First-principles data

* CuGaO5P (C2/c, #15): r²SCANh net spin moment 0.0 μB per atom
* HfSiO4 (I41/amd): PBE shear elastic modulus 103 GPa, E-modulus 267 GPa; vs lab value: Young's modulus 297 GPa (powder, nanoindentation)
* rubidium vanadium tungsten bromide (RbVWBr6) (P21/m, #11): r²SCAN+U+rVV10 mass per unit volume 4.71 g/cm³, energy above the lowest-energy combination of other phases 21 meV atom⁻¹
* potassium nickel zirconium fluoride (KNiZrF7) (Cmcm, #63): r²SCAN+U formation energy -3.4 eV atom⁻¹
* rhodium platinum boride (Rh4Pt4B) (I4/mmm, #139): r2SCAN net spin moment 0.6 μB per atom
* copper manganese iron sulfide (Cu2MnFeS4) (Cm, #8): r2SCAN V/N 19 Å³ per atom
* KB2PO6 (Ama2): r2SCAN mass per unit volume 2.81 g/cm³, energy above the lowest-energy combination of other phases 62 meV atom⁻¹, atomization energy per atom 5.82 eV atom⁻¹
* CoMnS2 (P-4m2): r2SCAN maximum on-site magnetic moment 4.07 μ_B, volume magnetization μ_0M 0.30 T, FM stabilisation energy against the most favourable competing order -229 meV per magnetic atom
* molybdenum beryllium boride (MoBe2B) (R-3m, #166): PBE shear elastic modulus 167 GPa, E-modulus 394 GPa
* Li2MgGeO4 (P2/m): r²SCAN+rVV10 formation energy -2.4 eV atom⁻¹
* intermetallic LuSc2Pt4In (R3m, #160): r2SCAN mass per unit volume 13.20 g/cm³, atomization energy per atom 5.87 eV atom⁻¹, D(E_F) 0.47 per eV per atom
* rubidium manganese chloride (Rb2MnCl5) (P4/mmm, #123): r²SCANh formation energy -1.9 eV atom⁻¹
* lithium niobium oxide (LiNbO2) (Cm, #8), non-spin-polarized: r2SCAN V/N 10 Å³ per atom; vs lab value: LiNbO2 (P63/mmc): volume 9.66 Å³/atom (diffraction)
* sodium beryllium oxide (Na2Be2O3) (I213, #199): r2SCAN net spin moment 0.0 μB per atom
* AgIn2AsSe2 (I-4m2): HSE06 calculated smallest direct band-gap energy E_g,dir 0.54 eV
* barium gallium telluride (BaGa2Te4) (I422, #97): r²SCAN+rVV10 V/N 35 Å³ per atom
* CH2B2O2 (I212121, #24): PBE V/N 12 Å³ per atom
* manganese palladium germanide (Mn6Pd6Ge5) (P-62m, #189), transition: Curie: PBE linear response, mean field Curie temperature T_C in the mean-field approximation (linear-response method) 696 K
* iron tantalum oxide (FeTaO4) (I41md, #109): r²SCAN+rVV10 maximum on-site magnetic moment 3.87 μ_B, volume magnetization μ_0M 0.00 T, FM stabilisation energy against the most favourable competing order -140 meV per magnetic atom; vs lab value: FeTaO4 (P42/mnm): ordered moment 2.96 μB (for Fe, 77 K)
* Br2GeLaY (R3m, #160): G0W0@r²SCAN smallest direct energy gap from single-shot GW with r²SCAN orbitals and eigenvalues 1.06 eV, direct QP gap minus fundamental QP gap (G_0W_0 from r2SCAN) 0.24 eV
* AsFeGeMn3 (Pmm2, #25): r2SCAN V/N 15 Å³ per atom
* beryllium aluminum boride (BeAlB2) (P6mm, #183): r2SCAN calculated energy gap 0.0 eV
* MgCoB2O5 (P-1), double counting: following, kelvin: 600: PBEsol+DMFT at 600 K, paramagnetic DMFT band gap in the paramagnetic phase 4.9 eV, maximum persistent local moment μ_loc (one Cartesian component, paramagnetic DMFT) 2.9 μ_B, maximum DMFT instantaneous local moment √⟨m_z²⟩ 2.91 μ_B
* cesium rubidium vanadium hydride (CsRbV2H6) (P-6m2, #187): r²SCAN+rVV10 net spin moment 0.0 μB per atom